{"compound": "tetragonal perovskite HfSrO3(100)", "system": "5.7 Å thick layer", "method": "vdW-DF-C09", "remark": "doubtful: it includes the strain energy of another functional's geometry", "γ_surf [J m-2]": 1.49}
{"compound": "WMo2S3Se3", "space_group": "Cm", "method": "SevenNet-l3i5+D3(BJ) (machine-learned potential)", "lowest q = 0 optical phonon frequency ν_opt (minus sign if imaginary) [cm-1]": 80.79}
{"compound": "C2As2Te", "system": "sheet", "method": "PBE", "work function Φ [eV]": 4.65}
{"compound": "MnP-type PdSi", "space_group": "Pnma", "method": "PBEsol", "a-axis length [Å]": 5.551, "b [Å]": 3.456, "c [Å]": 6.084, "density [g cm⁻³]": 7.653, "average nearest-neighbor distance ⟨dNN⟩ [Å]": 2.432, "shortest interatomic distance [Å]": 2.432, "measured": "a = 5.65, b = 3.4, c = 6.15 Å (powder, X-ray diffraction, on the paper's own axes), density = 7.69 g/cm³"}
{"compound": "Si3Ge2Sn", "space_group": "P3m1", "system": "As substituting for Ge (site 4 of 4), on 1 of 12 sublattice sites", "method": "PET-OMAD-S (machine-learned potential)", "substitution energy E_sub [eV]": 0.42}
{"compound": "SnBi2Te4", "system": "sheet", "method": "B3LYP", "electron affinity χ [eV]": 3.88}
{"compound": "GaAlP2", "space_group": "P-4m2", "method": "PBEsol", "mean atomic volume [Å³ per atom]": 20.6}
{"compound": "W2MoSi6", "space_group": "C2/m", "method": "MACE-MPA-0 (machine-learned potential)", "mean atomic volume [Å³ per atom]": 13.5}
{"compound": "wurtzite AlN", "space_group": "P63mc", "system": "(11-20) surface, 6.3 Å film", "method": "r²SCAN+D4", "γ_surf [J m-2]": 2.71}
{"compound": "Cs2KGaCl6", "space_group": "F-43m", "method": "LAK", "remark": "doubtful: it includes the strain energy of another functional's geometry", "enthalpy of mixing ΔH_mix from the Fm-3m end members Cs3GaCl6 and K3GaCl6 [meV/atom]": 48.31}
{"compound": "LuS(10-10)", "space_group": "P63/mmc", "system": "15.7 Å thick layer", "method": "PBEsol", "γ_surf [J m-2]": 1.05}
{"compound": "2H-Ag(0001)", "system": "4.7 Å thick layer", "method": "EAM (force field)", "γ_surf [J m-2]": 0.61, "measured": "Ag (Fm-3m): mean surface energy = 1.14 J/m² (crystal-vapor)"}
{"compound": "Cu2LaGe2", "space_group": "I4/mmm", "method": "PBE", "ΔEf [eV per atom]": -0.56}
{"compound": "scheelite-type WPbO4(001)", "system": "6.0 Å thick layer", "method": "PBE", "remark": "doubtful: it includes the strain energy of another functional's geometry", "γ_surf [J m-2]": 0.32}
{"compound": "B2SbAs", "space_group": "P-4m2", "system": "Si substituting for Sb, on 1 of 8 sublattice sites", "method": "PBE+D3(BJ)", "remark": "doubtful: it includes the strain energy of another functional's geometry", "substitution energy E_sub [eV]": -0.65}
{"compound": "TiC(0001)", "space_group": "P63/mmc", "system": "12.9 Å thick layer", "method": "PBE", "work function Φ [eV]": 4.10, "measured": "TiC (Fm-3m): work function = 3.35 eV (effective Richardson value, thermionic emission)"}